Simulation summary

Sc3Zn2Cd [P4/mmm], cell parameters taken from Sc3Zn2In / DFT-r2SCAN / electrical resistivity at 300 K 28.2 μΩ-cm
t-zirconia, [100]–[001] shear strain: +1.5% / SCAN / calculated E_g (direct) 4.691 eV [experiment: ZrO2 (tetragonal, P42/nmc): smallest direct gap = 5.87 eV (film, nanostructure, 5 nm layers in Al2O3 nanolaminate, Al2O3 absorption subtracted, optical transmission and reflection)]
CaMgPH [R-3m], (11-20) biaxial strain, ε = +2% / r2SCAN+D4 / calculated bandgap energy 1.68 eV
Ca5NbO6 [C2/m], -1.2% uniaxial strain along [100] / DFT-HSE06 / calculated bandgap energy 0.00 eV
Pd3Al [Pm-3m], cell parameters taken from Pd3In / DFT (LDA) / lowest optical phonon frequency at Γ (imaginary shown as negative) 101.5 cm⁻¹
Lu3InO4F4 [P1] / DFT-r2SCAN / average electronic part of the relative permittivity 3.219 / polarization-averaged long-wavelength refractive index 1.794
2H-tungsten diselenide [P63/mmc], (0001) biaxial strain, ε = +4.5% / rVV10 / volume 23.0 Å³ per atom [experiment: unstrained WSe2 (P63/mmc): volume = 20.26 Å³/atom (diffraction)]
In4AlN5 [I-4m2] / DFT-r2SCAN / calculated bandgap energy 0.40 eV